First-principles data

- HgTe (F-43m): Stillinger-Weber (force field) average volume per atom 33.7 A^3/atom [experiment: volume 33.70 Å³/atom (diffraction)]